DFT results

La3RuSn (Pm-3m) by vdW-DF-cx => density of states within about 0.2 eV of the Fermi level 0.583 states/eV per atom, shear modulus (Hill average) 29.76 GPa, Young's modulus (Hill average) 76.35 GPa, elastic constant C11 107.4 GPa, elastic constant C12 34.19 GPa, elastic constant C44 25.90 GPa
CdO (Fm-3m), -4.5% uniaxial strain along [001], other dimensions held by optB88-vdW => density of states within about 0.2 eV of the Fermi level 0.144 states/eV per atom, energy relative to the unstrained cell 21.14 meV/atom, uniaxial stress, positive in tension -11.98 GPa
SnGeSe2 (Pmn21), +1% uniaxial strain along [100] by GW (G0W0@PBEsol) => theoretical smallest direct gap 1.168 eV
Hg2Pt2Ga (C2/c) by PBEsol => energy of formation -0.2 eV per atom
AuCuSn6 (R-3) by SG4 => density of states within about 0.2 eV of the Fermi level 0.446 states/eV per atom
F6NiV (R-3) by r²SCAN (remark: not the ground state) => density 3.948 g/cm³, mean distance to the nearest neighbour 1.870 Å, lattice constant a 4.937 Å, lattice constant c 13.37 Å, mean distance from the Ni site to its 6 nearest neighbours 1.977 Å
As2Ca2Cl2OTi2 (I4/mmm), -0.75% biaxial strain in the (001) plane by PBEsol => density of states within about 0.2 eV of the Fermi level 0.465 states/eV per atom, largest spin moment on one atom 0.000 μB, energy relative to the unstrained cell 1.474 meV/atom, mean in-plane stress, positive in tension -1.678 GPa
Ag2Cl6NaY (R3), at 6 GPa by HSE06 => theoretical smallest direct gap 4.607 eV
Mo8NbW2 (C2/m) by LDA => density of states within about 0.4 eV of the Fermi level 0.581 states/eV per atom
HgS5SeZn5 (P3m1), -1.6% uniaxial strain along [0001] by PBEsol => onset of strong absorption (10 per μm) 3.019 eV, reflectance at 589 nm 23.52 %, refractive index at 589 nm 2.866, extinction coefficient at 589 nm 0.209, refractive index at 193 nm 2.400, extinction coefficient at 193 nm 1.950
ReTi8 (I4/mmm) by r²SCAN => lowest optical phonon at the zone centre (negative if imaginary) -109.0 cm⁻¹
C16H11N3 (P-1), at 3 GPa by SCC-DFTB+LJ (tight binding) => theoretical band gap 2.2 eV
TeZn (P6422), -3.6% biaxial strain in the (11-20) plane, other dimensions held by PBEsol => theoretical band gap 0.6 eV [experiment: unstrained TeZn (F-43m): band gap = 2.3 eV (300 K)]
MnRh5 (P-3m1) by HSE06 => theoretical band gap 0.0 eV
Cu7Si2 (P-3m1) by r²SCAN => density of states within about 0.2 eV of the Fermi level 0.230 states/eV per atom
Cd5Hg2Se2Te5 (R3m) by SevenNet-l3i5+D3(BJ) (machine-learned potential) => volume 33 Å³ per atom
FO4SeTl3 (I4/mcm), +1.2% uniaxial strain along [001] by PBEsol => volume 18 Å³ per atom
As3GaIn3Sb (Amm2) by SOGGA11 => volume 29 Å³ per atom
S3Zr (Cmcm), at 3 GPa by rev-vdW-DF2 => volume 20 Å³ per atom
Ge2SeTe (Cm), +1.5% biaxial strain in the (001) plane by GW (G0W0@r2SCAN) => theoretical smallest direct gap 0.930 eV
AuBiPb (Fddd) by SCAN (remark: doubtful: it includes the strain energy of another functional's geometry) => energy relative to the P3m1 structure 73.68 meV/atom
Cl4CoCu2 (I-42m) by r²SCAN => largest spin moment on one atom 2.487 μB
SeTeZn2 (Cm) by HSE06 => theoretical band gap 1.5 eV [experiment: ZnSe0.5Te0.5 (alloy, F-43m): band gap = 2.12 eV]
akimotoite (MgO3Si) by rigid-ion Morse (force field) => volume 9 Å³ per atom [experiment: volume = 8.75 Å³/atom (diffraction)]